Computed values

rev-vdW-DF2 predicts that ZnAl2S4 (space group Fd-3m) has a volume per atom of 18.1 A^3/atom. When it is measured, the volume is 17.88 Å³/atom (diffraction).
Boltzmann equation in PET-MAD, on a structure that the potential relaxed and DFT didn't, with Mg's mass set to 72.6 predicts that monoclinic Sc2MgTe4 (space group C2/m) (temperature: 300, mass of: Mg, mass: 72.6) has a coherence fraction κ_C/κ_L at room temperature (MLIP, BTE, one element's mass changed) of 8.87 %, a relative contribution of four-phonon processes to the scattering of heat-carrying modes at room temperature, from the Boltzmann transport equation with a machine-learned potential and one element's atomic mass modified of 9.2 %, a κ-weighted median phonon MFP at room temperature with mass substitution on one element (Boltzmann transport, ML force field) of 13.9 nm, an a-axis phonon thermal conductivity κ_ph at room temperature (Boltzmann transport, machine-learned force field, one element's mass artificially changed) of 0.98 W/(m K), a MLIP-based phonon thermal conductivity in the b direction at room temperature from Boltzmann transport theory with one element's mass artificially altered of 2.02 W/(m K) and a MLIP-based κ_ph parallel to c at room temperature from the Peierls–Boltzmann equation, with one element assigned a different atomic mass of 1.67 W/(m K).
r2SCAN gives pyroxene MnNaGe2O6 a mass density of 4.57 g/cm³, a decomposition energy (negative if stable) of 6 meV per atom and an atomization energy per atom of 4.85 eV per atom.
r2SCAN gives hexagonal Laves phase Be2V a mass density of 3.94 g/cm³, a decomposition energy (negative if stable) of -49 meV per atom, an atomization energy per atom of 4.34 eV per atom and a N(E_F) of 0.53 per eV per atom. Measurements on Be2V (P63/mmc) find a density of 3.8 g/cm³ (specific gravity).
HSE06 predicts that chalcopyrite AlAgS2 (space group I-42d) has a magnetic moment of 0.00 Bohr magnetons per atom.
r2SCAN+rVV10 gives hexagonal TiAs (space group P6_3/mmc) a magnetic moment of 0.00 Bohr magnetons per atom.
optB86b-vdW predicts that β-TaON (space group P2_1/c) has a mass density of 10.89 g/cm³ and a decomposition energy (negative if stable) of -80 meV per atom.
phonons alone in r2SCAN, at 300 K gives ScZr5N6 (space group C2/m) an electron mean free path λ at room temperature (r2SCAN, with any SOC correction) of 5.7 nm and a ρ_ph(300 K) of 18.17 micro-ohm cm.
Boltzmann equation in r2SCAN gives ilmenite TiFeO3 (remark: without scattering by electrons or spins) a lattice thermal conductivity anisotropy ratio κ_max/κ_min at room temperature (BTE, r2SCAN) of 1.71, a lattice thermal conductivity along the least conductive direction at room temperature (BTE, r2SCAN) of 3.18 W/(m K) and a directionally averaged lattice contribution to the thermal conductivity at room temperature (DFT, r2SCAN) of 4.67 W/(m K). In experiments on it, the thermal conductivity is 2.51 W/(m K) (polycrystal, 308 K, steady state on machined disks).
r2SCAN+U, with HSE06's ε∞ predicts that orthorhombic Mo2FeTlO8 (space group Pnma) has an ε_s of 12.9.
r2SCAN predicts that orthorhombic CuRuZr (space group Cmcm) has a volume per atom of 16.0 A^3/atom.
HSE06 gives Al2SiTe (space group I-42d) a largest principal value of the lattice thermal conductivity tensor at room temperature (HSE06, phonon BTE) of 16.50 W/(m K).